* AlKNi$_2$O$_6$ (space group P$\bar{3}$1m), temperature: 300: Boltzmann equation in PET-MAD, on a structure that the potential relaxed and DFT didn't MLIP-BTE fraction of phonon thermal conductivity arising from intermode tunneling at room temperature 2 %, fractional four-phonon scattering rate Γ$_4$/Γ$_{tot}$ of heat-carrying phonons at room temperature from the Boltzmann transport equation (BTE) using an ML interatomic potential 7 %, mean free path above which phonons carry half of the heat at room temperature (Boltzmann transport, machine-learned potential) 20.9 nm
* sodium nickel oxide (NaNiO$_2$) (space group C2/c): DFT-HSE06 ΔE$_f$ -1.33 eV atom⁻¹
* HTe$_2$V (space group P6$_3$/mmc): r²SCAN+rVV10 ΔE$_f$ -0.30 eV atom⁻¹
* Au$_2$K$_2$P$_2$Se$_6$ (space group C2/m): r²SCAN+rVV10 density ρ 5.24 g/cm^3, decomposition energy (negative if stable) -8 meV per atom, energy of cohesion 3.28 eV atom⁻¹
* barium cobalt orthosilicate (BaCoSiO$_4$) (space group Pm): r²SCAN+U total magnetic moment per atom 0.00 Bohr magnetons per atom
* F$_2$HgO$_4$Zr$_2$ (space group C2/m): r²SCANh cell volume per atom 12.6 Å3/atom
* AsF$_3$Sr$_3$ (space group Pm$\bar{3}$m): G0W0 from r²SCAN minimum over k of E$_c$(k) − E$_v$(k) in r2SCAN-based G0W0 3.62 eV, lowest direct bandgap relative to the fundamental bandgap (one-shot GW from r2SCAN) 0.00 eV
* Mg5CoO6 (space group C2/m), element: Co: PBEsol+U+V (U and V by linear response) highest PBEsol+U+V on-site magnetic moment 2.61 Bohr magnetons
* Ac$_3$SbSe$_3$ (space group R3c): r²SCAN+rVV10 cell volume per atom 31.0 Å3/atom
* Ge$_3$HO$_8$V (space group Pm): DFT-r2SCAN total magnetic moment per atom 0.00 Bohr magnetons per atom
* LiO$_8$V$_4$ (space group P1): r²SCAN+U total magnetic moment per atom 0.38 Bohr magnetons per atom
* B$_3$GeKNa (space group R$\bar{3}$m): DFT-r2SCAN ΔE$_f$ -0.09 eV atom⁻¹
* CoGeNa$_3$O$_5$ (space group P2$_1$): r²SCAN+U computed band gap 1.81 eV
* BrCl$_2$MgTl (space group P4/mbm): r²SCAN+rVV10 total magnetic moment per atom 0.00 Bohr magnetons per atom
* cubic F$_6$HoKRb$_2$: DFT-PBEsol PBEsol band gap excluding f states (at the Hubbard-I valence) 6.1 eV
* antimony pentachloride (SbCl$_5$) (space group P6$_3$/mmc): optB86b-vdW cell volume per atom 31.1 Å3/atom; vs experiment: volume = 31.50 Å³/atom (diffraction)
* Mn$_2$O$_3$Zn (space group Imm2): DFT-r2SCAN largest atomic magnetic moment 3.86 Bohr magnetons, saturation magnetization 0.00 T, FM stabilisation energy against the most favourable competing order -191 meV per magnetic atom
* Co$_3$Cu$_2$Th (space group P6/mmm): DFT-r2SCAN ΔE$_f$ -0.10 eV atom⁻¹
* As$_4$Os$_3$Sb$_2$ (space group P2$_1$): DFT-r2SCAN density ρ 11.06 g/cm^3, decomposition energy (negative if stable) 42 meV per atom, energy of cohesion 4.71 eV atom⁻¹
* I$_3$N$_3$Ti$_2$Zr (space group Pmmn): r²SCAN+rVV10 computed band gap 0.57 eV
* AsLiYb (space group P$\bar{6}$2m), no spin: DFT-r2SCAN cell volume per atom 20.1 Å3/atom
* Cu$_4$RbS$_3$ (space group P4/mmm): DFT-r2SCAN cell volume per atom 18.0 Å3/atom
* AsMgPd (space group P6$_3$/mmc): DFT-r2SCAN cell volume per atom 17.3 Å3/atom
* anti-Ruddlesden–Popper As$_2$Ca$_4$O: AFQMC on cohesion (against r²SCAN) auxiliary-field quantum Monte Carlo correction to the cohesive energy -0.22 eV atom⁻¹
* BaO$_6$Pd$_3$ (space group C2/m): r²SCAN+rVV10 density ρ 6.05 g/cm^3, energy of cohesion 4.28 eV atom⁻¹
* Li$_5$Mn$_4$O$_{10}$ (space group P1): r²SCAN+U density ρ 4.10 g/cm^3, decomposition energy (negative if stable) 18 meV per atom
* ErRhSn (space group P$\bar{6}$2m): DFT-PBE (remark: 4f moments left out) total magnetic moment per atom 0.00 Bohr magnetons per atom
* AgCrF$_5$ (space group C2/c): r²SCAN+U cell volume per atom 13.2 Å3/atom
* Mn$_3$Ni$_2$O$_8$ (space group P6$_3$mc), transition: Néel: r²SCAN+U fit to orders, Monte Carlo antiferromagnetic ordering temperature T_N by total-energy mapping 129 K
* BrFe$_2$Th (space group P$\bar{3}$m1): r²SCAN+rVV10 cell volume per atom 22.6 Å3/atom
* As$_2$Cu$_4$Sr (space group R$\bar{3}$m): DFT-PBE cell volume per atom 17.3 Å3/atom; vs experiment: volume = 17.08 Å³/atom (diffraction)
* FeOCl·H$_2$O (space group P2$_1$): r²SCAN+rVV10 density ρ 2.59 g/cm^3, energy of cohesion 3.99 eV atom⁻¹